First-principles data

Within r²SCAN+U, MnWO4 (manganese tungstate) (P2/c, no. 13) is found to have an average linear thermal expansivity at room temperature of 7.7 10⁻⁶/K, an average linear CTE (300–1000 K) of 8.8 10⁻⁶/K, a mean linear CTE at room temperature (full QHA) of 8.1 10⁻⁶/K, a thermodynamic Gruneisen parameter (300 K) of 1.17, an isochoric temperature derivative of pressure at room temperature of 3.1 MPa/K and a ZPE-induced relative change in equilibrium volume of 0.60 % of volume. In experiments on MnWO4 (P2/c), the linear thermal expansion coefficient is 7.7 10⁻⁶/K.
2H-tungsten diselenide was studied in r²SCAN+rVV10, where its average linear thermal expansivity at room temperature equals 7.6 10⁻⁶/K, its average linear CTE (300–1000 K) equals 7.9 10⁻⁶/K, its mean linear CTE at room temperature (full QHA) equals 8.0 10⁻⁶/K, its thermodynamic Gruneisen parameter (300 K) equals 0.47, its isochoric temperature derivative of pressure at room temperature equals 0.87 MPa/K and its ZPE-induced relative change in equilibrium volume equals 0.26 % of volume. When WSe2 (hexagonal layered, P63/mmc) is measured, the linear thermal expansion coefficient is 3.5 10⁻⁶/K (monolayer, film, in the basal plane, 291 to 837 K, 4D-STEM nanobeam electron diffraction).